DFT results

* ScGaLa2O6 (space group P4/mmm, no. 123), at p = 10 GPa: DFT-HSE06 theoretical electronic band gap 4.36 eV
* TiPdNi2Si4 (space group Pm): PET-OMat-S (machine-learned potential) minimum optical phonon frequency ω_min at the Γ point (imaginary modes negative) 122.1 cm⁻¹
* PdGa2Si2 (space group P-3m1): DFT (LDA) average volume per atom 16.8 A^3/atom
* AlIn2Sc2N5 (space group C2/m, no. 12), uniaxial [010] strain of +0.75%: DFT-PBE electron effective mass m* 0.53 m₀
* SnCs2Br3I3 (space group Fmm2, no. 42): DFT-PBEsol longest I bond length in the first coordination shell 2.858 Å
* PtFe (space group R-3m, no. 166): AM05 average volume per atom 13.5 A^3/atom; vs measured: PtFe (P4/mmm): volume 13.80 Å³/atom (diffraction)
* β-MnO2, biaxially strained by -1.5% in the (001) plane: LDA+U net magnetic moment μ 0.00 Bohr magnetons per atom
* AlTaTiC (space group P63mc, no. 186): MACE-MPA-0 (machine-learned potential) energy relative to the P-3m1 ordering with 0% unlike pairs -10.96 meV atom⁻¹